| compound | symmetry | case | functional | remark | result | measured |
|---|---|---|---|---|---|---|
| Cl2HSc | P63/mmc, no. 194 | gap: HSE06, wavelength: 589, thickness: 500 | r²SCAN+rVV10 with independent particles and HSE06's gap, at long wavelengths | - | zero-frequency IPA refractive index n(0) 2.10; long-wavelength birefringence in the independent-particle approximation 0.160 | - |
| Ho4O9Sr3 | R32, no. 155 | - | r2SCAN | - | D_calc 6.97 g/cm³; E_hull (compound itself excluded from the hull) 76 meV atom⁻¹ | - |
| CaNi3Mn4O12 | Im-3 | - | r²SCAN+U | - | site magnetic moment (max.) 2.56 Bohr magnetons; magnetisation μ_0M 0.37 T; energy of the lowest non-ferromagnetic order relative to the ferromagnetic state -41 meV per magnetic atom | - |
| FO2Os | C2221, no. 20 | - | r2SCAN | - | mean atomic volume 11.3 Å3/atom | - |
| Cl6NbV | Fdd2, no. 43 | - | PBE | - | net magnetic moment μ 0.50 μB/atom | - |
| LiCoRhO4 | Imma | - | r2SCAN | - | net magnetic moment μ 0.14 μB/atom | - |
| HfSb | P213 | - | r2SCAN | - | D_calc 11.29 g/cm³; E_hull (compound itself excluded from the hull) 12 meV atom⁻¹; E_coh 5.07 eV per atom; electronic density of states at the Fermi level N(E_F) 0.40 per eV per atom | - |
| GePt2Ta5 | I4/mcm, no. 140 | - | r2SCAN | - | net magnetic moment μ 0.00 μB/atom | - |
| In4Pt2Sc5 | Pbam, no. 55 | - | r2SCAN | - | ΔH_f -0.90 eV per atom | - |
| AuFe6Ga | R-3m, no. 166 | double counting: fixed, kelvin: 600 | PBEsol+DMFT at 600 K with a fixed double counting | - | magnetic-ion character at the poorer band edge in DMFT, set to 0 if gapless or if a wide band determines the gap 0.0 %; site-averaged persistent magnetic moment μ_Fe in DMFT 2.1 Bohr magnetons | - |
| MoPt | Pmma | - | r2SCAN | - | G 150 GPa; Young's modulus 385 GPa | - |
| AgI4Na2 | P-1, no. 2 | - | r2SCAN | - | mean atomic volume 34.6 Å3/atom | - |
| Bi2O3 | C2/c, no. 15 | - | r²SCAN+rVV10 | - | ΔH_f -1.32 eV per atom | Bi2O3 (P21/c): formation enthalpy = -573.9 kJ/mol, or -1.19 eV/atom |
| chalcopyrite TlCuS2 | I-42d | - | r²SCAN+rVV10 | - | mean atomic volume 21.9 Å3/atom | volume = 21.87 Å³/atom (diffraction) |
| Cr2O12Si5 | C222, no. 21 | - | r²SCAN+U | - | net magnetic moment μ 0.00 μB/atom | - |
| La2S5Ti | Pba2, no. 32 | - | r2SCAN | - | net magnetic moment μ 0.00 μB/atom | - |
| SeO2 | P1 | - | r²SCAN+rVV10 | - | computed lowest direct bandgap 3.44 eV | - |
| InMnNi4 | P4/mmm, no. 123 | - | r2SCAN | - | D_calc 9.04 g/cm³; E_hull (compound itself excluded from the hull) 114 meV atom⁻¹; E_coh 4.14 eV per atom; electronic density of states at the Fermi level N(E_F) 0.90 per eV per atom | - |
| PdSbU | P63mc, no. 186 | - | r2SCAN | the magnetic order is undecided | site magnetic moment (max.) 2.62 Bohr magnetons; magnetisation μ_0M 0.50 T; unsigned degree of spin polarisation at E_F 100 %; energy of the lowest non-ferromagnetic order relative to the ferromagnetic state 1 meV per magnetic atom | - |
| LaLuN2 | R-3m, no. 166 | - | HSE06 | - | net magnetic moment μ 0.00 μB/atom | - |
| GdTe3Tl4 | I4/mcm, no. 140 | - | r²SCAN+rVV10 | - | ΔH_f -0.62 eV per atom | - |
| InK2LiSb2 | Ibam, no. 72 | - | r²SCAN+rVV10 | - | D_calc 3.91 g/cm³; E_hull (compound itself excluded from the hull) 18 meV atom⁻¹; E_coh 2.59 eV per atom | - |
| MnO4PbSr | I4mm, no. 107 | - | r²SCAN+rVV10 | - | computed lowest direct bandgap 1.03 eV | - |
| Mn2PtRu | I4/mmm, no. 139 | - | r2SCAN | - | D_calc 12.20 g/cm³; E_coh 5.00 eV per atom; electronic density of states at the Fermi level N(E_F) 0.655 per eV per atom | - |
| CoFe4Ir3 | P4/mmm, no. 123 | - | PBE | - | mean atomic volume 13.1 Å3/atom | - |
| Au2LiMg3 | P4mm, no. 99 | - | r2SCAN | - | ΔH_f -0.46 eV per atom | - |
| AsMnRb | P4/nmm, no. 129 | - | r2SCAN | - | current spin polarization along the optimal direction 0.0 %; largest altermagnetic band splitting 0.00 eV; mean altermagnetic band splitting 0.000 eV | - |
| O4SZn | P3121, no. 152 | non-spin-polarized | r2SCAN | - | computed lowest direct bandgap 5.44 eV | - |
| O5PSnV | P-1, no. 2 | - | r2SCAN | - | mean atomic volume 12.6 Å3/atom | - |
| glaserite-type K3O8V2Yb | - | - | r2SCAN | - | mean atomic volume 16.0 Å3/atom | volume = 16.00 Å³/atom (293 K, diffraction) |
| Mn4S8Ta | R-3m, no. 166 | - | PBEsol | - | net magnetic moment μ 0.08 μB/atom | - |
| Nb2MoB2 | P4/mbm | - | r2SCAN | - | D_calc 8.25 g/cm³; E_hull (compound itself excluded from the hull) -39 meV atom⁻¹; E_coh 6.89 eV per atom; electronic density of states at the Fermi level N(E_F) 0.26 per eV per atom | - |